Calculated properties

| Crystal | Space group | System | Theory | Remark | Result | experiment |
|---|---|---|---|---|---|---|
| cubic Mo | Im-3m | (523) surface, unreconstructed, vicinal to (211) | r²SCAN+rVV10 on rescaled PBEsol geometries | not checked against measurements | electron work function 4.2 eV | Mo (Im-3m): work function 4.55 eV (zero-temperature intercept of linear fit in T) |
| monoclinic CuAl | C2/m | (111) surface, outer planes as cut: Cu/Al/Al/Cu2 at depths of 0.0/0.7/0.8/1.1 Å, axes: 12.1 × 4.1 × 6.9 Å | r²SCAN+rVV10//rev-vdW-DF2 | not checked against measurements | electron work function 4.5 eV | - |
| NiSi2 | - | (223) surface, fluorite structure, unreconstructed, terrace ending in a whole Si-Ni-Si layer, vicinal to (111), lowest-energy edge termination in PBEsol at midway chemical potentials, whose least coordinated atom is Si with 5 neighbours, stoichiometric | LDA on rescaled PBEsol geometries | not checked against measurements | electron work function 4.9 eV | - |
| TaSi2 | P6422 | (11-21) surface, outer planes as cut: Si/TaSi/TaSi2/TaSi at depths of 0.0/0.1/0.4/0.8 Å | optB88-vdW//rev-vdW-DF2 | not checked against measurements | electron work function 4.6 eV | TaSi2 (P6222): work function 4.71 eV (298 K) |
| MoSi2 | - | (2 1 -3) facet, C11b structure, unreconstructed, vicinal to (110) | LDA on rescaled PBEsol geometries | not checked against measurements | electron work function 4.4 eV | - |
| cubic RhAl | Pm-3m | (100) surface, 17.9 Å slab, relaxed in the 1×1 cell, cut between atomic planes 1.49 Å apart, with Al outermost on one side and Rh on the other | r2SCAN | r2SCAN probably overstates the clean faces' magnetism | electron work function (on the side cut with Al outermost) 4.1 eV; electron work function (on the side cut with Rh outermost) 4.2 eV | - |
| orthorhombic IrSi | Pnma | (011) surface, outer planes as cut: Ir2/Ir2/Si2/Si2 at depths of 0.0/0.3/1.1/2.1 Å, axes: 5.6 × 3.3 × 6.3 Å | optB88-vdW//rev-vdW-DF2 | not checked against measurements | electron work function 5.3 eV | IrSi (Pnma): work function 5.08 eV (photoemission in UHV) |
| orthorhombic PtSi | Pnma | (011) surface, outer planes as cut: Pt2/Si2/Si2/Pt2 at depths of 0.0/0.9/1.9/2.7 Å, axes: 5.7 × 3.6 × 6.0 Å | r²SCAN+rVV10//rev-vdW-DF2 | not checked against measurements | electron work function 5.1 eV | PtSi (Pnma): work function 5.4 eV (approximate mid-value of reported values) |
| cubic Ta | Im-3m | (9 9 -2) facet, unreconstructed, vicinal to (110) | LDA on rescaled PBEsol geometries | not checked against measurements | electron work function 4.7 eV | - |
| Ru(0001) with a quarter monolayer of S | - | - | PBEsol | the added element's arrangement is assumed | electron work function 5.2 eV | - |
| orthorhombic TiSi | Pnma | (101) surface, outer planes as cut: TiSi/Si/Si/Si at depths of 0.0/0.4/1.2/1.5 Å, axes: 6.5 × 3.6 × 5.0 Å | r²SCAN+rVV10//rev-vdW-DF2 | not checked against measurements | electron work function 4.4 eV | - |
| cubic TaC | Fm-3m | (100) surface, 15.6 Å slab, relaxed in the 1×1 cell, cut between atomic planes 2.23 Å apart, with Ta and C outermost on both sides | r2SCAN | - | electron work function 3.6 eV | TaC (Fm-3m): work function 3.8 eV |
| cubic NbC | Fm-3m | (110) surface, 15.8 Å slab, relaxed in the 1×1 cell, cut between atomic planes 1.58 Å apart, with Nb and C outermost on both sides | r2SCAN | may depend on the slab's thickness; r2SCAN probably overstates the clean faces' magnetism | electron work function 3.8 eV | NbC (Fm-3m): work function 3.8 eV |
| cubic Ir | Fm-3m | (112) surface, unreconstructed, vicinal to (111) | LDA on rescaled PBEsol geometries | not checked against measurements | electron work function 5.7 eV | Ir (A1 (fcc), Fm-3m): work function 5.03 eV (thermionic emission) |
| orthorhombic ZrSi2 | Cmcm | (111) surface, outer planes as cut: Zr/Si/Si2/Si at depths of 0.0/0.1/0.9/1.7 Å, axes: 3.7 × 14.8 × 3.7 Å | RPBE//rev-vdW-DF2 | not checked against measurements | electron work function 3.8 eV | ZrSi2 (Cmcm): work function 3.95 eV |
| NbAl3 | I4/mmm | (211) surface, outer planes as cut: Al/Al/Nb/Al at depths of 0.0/0.4/0.8/1.3 Å, axes: 3.8 × 3.8 × 8.6 Å | optB88-vdW//rev-vdW-DF2 | not checked against measurements | electron work function 4.6 eV | - |
| tetragonal Al3Ta | I4/mmm | (211) surface, outer planes as cut: Al/Ta/Al/Al at depths of 0.0/0.4/0.8/1.3 Å, axes: 3.8 × 3.8 × 8.6 Å | optB88-vdW//rev-vdW-DF2 | not checked against measurements | electron work function 4.1 eV | Al3Ta (phase not stated): work function 3 eV (1500 K, approximate) |
| orthorhombic TiSi2 | Fddd | (011) surface, outer planes as cut: Ti2/Si2/Si2/Ti2 at depths of 0.0/1.0/2.0/3.0 Å, axes: 4.8 × 8.3 × 8.5 Å | rev-vdW-DF2 | not checked against measurements | electron work function 3.2 eV | TiSi2 (Fddd): work function 4 eV (approximate mid-value of reported values) |
| orthorhombic Ni2Si | Pnma | (110) surface, outer planes as cut: Si/Ni/Ni/Ni at depths of 0.0/0.1/0.5/0.8 Å, axes: 5.0 × 3.7 × 7.0 Å | rev-vdW-DF2 | not checked against measurements | electron work function 5.0 eV | Ni2Si (Pnma): work function 4.94 eV |
| cubic Al | Fm-3m | (401) surface, unreconstructed, vicinal to (100) | RPBE on rescaled PBEsol geometries | not checked against measurements | electron work function 4.2 eV | Al (Fm-3m): work function 4.25 eV (clean surface in vacuum) |
| RhSi | Pnma | (101) surface, outer planes as cut: Si/Si/Si/Rh2 at depths of 0.0/1.1/1.6/1.8 Å, axes: 5.6 × 3.1 × 6.4 Å | RPBE//rev-vdW-DF2 | not checked against measurements | electron work function 4.9 eV | - |
| PdAl | P213 | (201) surface, outer planes as cut: Al/Al/Al/Al at depths of 0.0/0.3/0.7/1.0 Å | optB88-vdW//rev-vdW-DF2 | not checked against measurements | electron work function 4.3 eV | - |
| orthorhombic Rh2Si | Pnma | (101) surface, outer planes as cut: Si/Rh/Rh/Rh at depths of 0.0/0.2/0.5/0.7 Å, number 1 by rising energy of 2 such terminations, which differ deeper down, axes: 5.5 × 3.9 × 7.4 Å | rev-vdW-DF2 | not checked against measurements | electron work function 5.0 eV | - |
| cubic TiN | Fm-3m | (332) surface, unreconstructed, vicinal to N-ended (111), lowest-energy edge termination in PBEsol at midway chemical potentials, whose least coordinated atom is N with 3 neighbours, with 0.67 fewer N atoms per period than the crystal and its terraces would have | RPBE on rescaled PBEsol geometries | not checked against measurements | electron work function 5.4 eV | TiN (Fm-3m): work function 4.7 eV |
| Ti5Si3 | P63/mcm | (0001) surface, outer planes as cut: Ti2/Ti3Si3/Ti2/Ti3Si3 at depths of 0.0/1.3/2.6/3.8 Å | r²SCAN+rVV10//rev-vdW-DF2 | not checked against measurements | electron work function 3.0 eV | Ti5Si3 (P63/mcm): work function 3.71 eV |
| pseudomorphic 2 ML Ni/Cu(100) | - | - | PBEsol | the added element's arrangement is assumed | electron work function 5.0 eV | - |
| cubic RuSi | Pm-3m | (210) surface, outer planes as cut: Ru/Si/Ru/Si at depths of 0.0/0.7/1.3/2.0 Å | optB88-vdW//rev-vdW-DF2 | not checked against measurements | electron work function 4.6 eV | - |
| VAl3 | I4/mmm | (103) surface, outer planes as cut: Al/V/Al/Al at depths of 0.0/0.6/1.1/1.7 Å, axes: 3.8 × 3.8 × 8.3 Å | r²SCAN+rVV10//rev-vdW-DF2 | not checked against measurements | electron work function 4.4 eV | - |
| orthorhombic HfSi | Pnma | (201) surface, outer planes as cut: Si/HfSi/Hf/Hf at depths of 0.0/0.6/1.2/1.4 Å, axes: 6.9 × 3.8 × 5.2 Å | r²SCAN+rVV10//rev-vdW-DF2 | not checked against measurements | electron work function 4.5 eV | - |
| hexagonal VSi2 | P6222 | (11-22) surface, outer planes as cut: VSi2/VSi2/VSi/Si at depths of 0.0/0.3/0.6/0.7 Å | RPBE//rev-vdW-DF2 | not checked against measurements | electron work function 4.4 eV | VSi2 (P6222): work function 3.2 eV (298 K) |
| cubic W | Im-3m | (310) surface, unreconstructed, vicinal to (110) | r²SCAN+rVV10 on rescaled PBEsol geometries | not checked against measurements | electron work function 4.2 eV | work function 4.5 eV ((310) face, cold field emitter) |
| tetragonal Pt2Si | I4/mmm | (001) surface, outer planes as cut: Pt2/Si/Pt2/Si at depths of 0.0/1.5/3.0/4.5 Å, axes: 4.0 × 4.0 × 6.0 Å | r²SCAN+rVV10//rev-vdW-DF2 | not checked against measurements | electron work function 5.6 eV | Pt2Si (I4/mmm): work function 5.6 eV |